Within WC, CdPbS2 [P4/mmm] (at 4 GPa) is found to have an electronic DOS in a window of about ±0.2 eV centered on the Fermi energy of 0.141 states/eV per atom. Within PBEsol, a 2D slab of ZrSSe is found to have a hole effective mass (harmonic mean over directions) of 0.197 m_0. Within rev-vdW-DF2, Ge$_4$SSe$_2$Te [Pm, #6] is found to have a theoretical minimum direct band gap of 0.637 eV. Within PBEsol, Li$_2$Co$_3$NbO$_8$ [R-3m, #166] is found to have a lattice parameter a of 5.769 angstrom, a c lattice constant of 13.80 angstrom, a ρ$_{calc}$ of 5.155 g/cm3 and a mean NN distance of 1.905 angstrom. Within rigid-ion Morse (force field), cassiterite (SnO$_2$) (+2% biaxial strain in the (110) plane) (remark: without LO-TO splitting) is found to have a highest phonon wavenumber at q = 0 (without LO–TO splitting) of 828 cm-1. In the lab, unstrained SnO2 (rutile, P42/mnm) shows a highest zone-centre phonon of 779.2 cm⁻¹ (powder, Raman). Within PBEsol, Sc4AlN5 [I4/mmm] (at 2.5 GPa) is found to have a cell volume per atom of 11 A^3/atom. Within PET-OMat-S (machine-learned potential), tetragonal BaTiO$_3$ [P4mm, #99] (+1% biaxial strain in the (001) plane) is found to have a cell volume per atom of 14 A^3/atom. Measurements on unstrained BaTiO3 (P4mm) find a volume of 12.86 Å³/atom (diffraction). Within PBEsol, FeNiB$_2$ [Pmc2$_1$, #26] is found to have a formation enthalpy of -0.4 eV atom⁻¹. Within PET-OMat-S (machine-learned potential), InSb (+2% biaxial strain in the (001) plane) (remark: without LO-TO splitting) is found to have a highest phonon wavenumber at q = 0 (without LO–TO splitting) of 159 cm-1. When unstrained InSb (zinc blende, F-43m) is measured, the highest zone-centre phonon is 180 cm⁻¹ (Raman spectroscopy). NaSnP [P6$_3$mc, #186] (+1% biaxial strain in the (10-10) plane) was studied in PBE, where its cell volume per atom equals 27 A^3/atom. A 2D slab of Sn$_2$TiS$_3$Se$_3$ was studied in HSE06, where its theoretical minimum direct band gap equals 1.269 eV. D022 TiAl$_3$ (at 4.5 GPa) was studied in PBE, where its electronic DOS in a window of about ±0.2 eV centered on the Fermi energy equals 0.417 states/eV per atom and its average band velocity magnitude at E$_F$ equals 4.727 10⁵ m/s. Within LDA, LaSc$_4$InN$_6$ [C2/m, #12] is found to have a m$_e$* of 0.44 m_0. In$_2$NP [P-6m2, #187] was studied in rev-vdW-DF2, where its formation enthalpy equals 0.7 eV atom⁻¹. Within rVV10, ordered ZrSe$_{0.5}$Te$_{1.5}$ [P3m1, #156] (-1.2% uniaxial strain along [1-100]) is found to have an average strain perpendicular to the loading direction of 0.353 %. BiAlO3 [R3c] (on the lattice of BiFeO3) was studied in vdW-DF-C09, where its theoretical VBM–CBM gap equals 2.6 eV. Within LDA+U, SrCeAlO$_4$ [I4mm, #107] is found to have a maximum local spin moment of 0.956 μ_B. Within PBEsol, ordered Mg$_{0.5}$Zn$_{0.5}$O [Cm, #8] (at 3 GPa) is found to have a lattice parameter a of 11.60 angstrom, a b lattice parameter of 3.249 angstrom, a c lattice constant of 5.571 angstrom, a ρ$_{calc}$ of 4.367 g/cm3, a mean NN distance of 1.952 angstrom and a d$_{min}$(Zn–first shell) of 1.947 angstrom. Within LDA, Ag2In2GeS6 [Cc] (+2.25% shear strain between [010] and [001]) is found to have a m$_e$* of 0.16 m_0. Within PBE0@PBE, 6H-SiC [P6$_3$mc, #186] (started as P63mc) is found to have a theoretical VBM–CBM gap of 3.6 eV. Experimentally, it has a band gap of 2.9 eV (6H, 300 K, indirect). Within WC, FeCo$_2$Pd [P4mm, #99] is found to have an electronic DOS in a window of about ±0.2 eV centered on the Fermi energy of 0.870 states/eV per atom, an average band velocity magnitude at E$_F$ of 3.321 10⁵ m/s, a spin polarization around the Fermi energy of -61.36 % and a maximum local spin moment of 2.765 μ_B. Sn$_3$S$_2$Se [I4/mmm, #139] was studied in LDA, where its cell volume per atom equals 24 A^3/atom. Ba$_2$BiTaO$_6$ [R-3, #148] was studied in PBE, where its ρ$_{calc}$ equals 7.771 g/cm3, its mean NN distance equals 2.198 angstrom, its lattice parameter a equals 6.154 angstrom, its c lattice constant equals 14.87 angstrom and its min. NN distance for Bi equals 2.367 angstrom. Within HSE06@PBE, Li$_6$NBr$_3$ [I4/m, #87] (-4.5% uniaxial strain along [100]) is found to have a theoretical minimum direct band gap of 3.508 eV.